BLYP gives AlAu2Cu9 (P-3m1) a D(E) averaged from about 0.4 eV below to about 0.4 eV above EF of 0.326 states/eV per atom. DFT-PBEsol predicts that In3AuBi4 (I-42m) has a D(E) averaged from about 0.2 eV below to about 0.2 eV above EF of 0.516 states/eV per atom, a shear modulus (VRH average) of 4.23 GPa, a VRH Young's modulus of 12.25 GPa, an elastic stiffness coefficient c11 of 40.03 GPa, an elastic stiffness coefficient c12 of 38.58 GPa and an elastic stiffness coefficient c13 of 37.98 GPa. DFT-PBEsol predicts that ordered Ge0.3Si0.7 (I-4m2) (remark: without LO-TO splitting) has a top zone-centre optical mode of 493 cm⁻¹. Experimentally, Ge0.3Si0.7 (alloy, Fd-3m) has a highest zone-centre phonon of 499 cm⁻¹ (film, Raman). DFT-r2SCAN gives TlPbGaF6 (P3) an incompressibility of 20 GPa. DFT-r2SCAN predicts that Y2C3N6 (C2/m) (remark: without LO-TO splitting) has a top zone-centre optical mode of 2138 cm⁻¹. optB88-vdW gives antiperovskite Ca3AuN (under uniaxial strain of +2.4% in the [001] direction) a D(E) averaged from about 0.2 eV below to about 0.2 eV above EF of 0.520 states/eV per atom, a strain energy Es of 4.030 meV per atom and an applied uniaxial stress (σ > 0 for tension) of 2.362 GPa. DFT-r2SCAN predicts that YTi2Rh3 (P4/mmm) (using the YHf2Rh3 cell parameters) (remark: without LO-TO splitting) has a top zone-centre optical mode of 253 cm⁻¹. DFT-PBEsol gives ordered Ba0.25Ca0.75AgSn (C2) a D(E) averaged from about 0.4 eV below to about 0.4 eV above EF of 0.341 states/eV per atom, a shear modulus (VRH average) of 27.63 GPa, a VRH Young's modulus of 70.56 GPa, a max. Γ phonon freq. (computed cell) of 173.7 cm⁻¹, a mixing enthalpy with respect to Imm2 BaAgSn and Imm2 CaAgSn of 17.96 meV per atom and a Poisson's ratio from the Hill-averaged bulk and shear moduli of 0.277.